Calculated properties

Within DFT (PBEsol), Sn3Ni7Pd2 (#156) is found to have a mean atomic volume of 13.3 Å³ per atom.

Within PET-OMat-S+D3(BJ) (machine-learned potential), Ga2Tl2SSe3 (#156) is found to have a mean atomic volume of 26.7 Å³ per atom.

FeNi (#187) was studied in SevenNet-0 (machine-learned potential), where its mean atomic volume equals 11.2 Å³ per atom. Experimentally, FeNi (P4/mmm) has a volume of 11.49 Å³/atom (diffraction).

Within r2SCAN+SOC, Sn2SSe (#25) is found to have a mean atomic volume of 26.3 Å³ per atom.

2H-copper gallium oxide was studied in DFT-LDA, where its mean atomic volume equals 10.7 Å³ per atom. Measurements on CuGaO2 (R-3m) find a volume of 11.32 Å³/atom (diffraction).

Zr5HfN6 (#12) was studied in PET-MAD-S 1.6 (machine-learned potential), where its mean atomic volume equals 12.1 Å³ per atom.

Within MACE-MPA-0+D3(BJ) (machine-learned potential), ZnCaO2 (#160) is found to have a mean atomic volume of 14.8 Å³ per atom.

Ge3SiO8 (#65) (+1% (100) biaxial strain) was studied in rigid-ion Morse (force field), where its mean atomic volume equals 9.3 Å³ per atom.

Cd3SeTe2 (#119) (uniaxial strain ∥ [100]: -1.2%) was studied in DFT (PBEsol), where its mean atomic volume equals 32.0 Å³ per atom.

Within SevenNet-l3i5 (machine-learned potential), cubic perovskite KNiF3 (Pm-3m) (+1.5% biaxial strain in the (001) plane) is found to have a mean atomic volume of 13.8 Å³ per atom.

AuSbO2 (#156) was studied in DFT (PBEsol), where its mean atomic volume equals 16.3 Å³ per atom.

WO3 (tungsten trioxide) (#204) was studied in PET-OMAD-S (machine-learned potential), where its mean atomic volume equals 13.8 Å³ per atom. Measurements on WO3 (P21/c) find a volume of 13.24 Å³/atom (diffraction).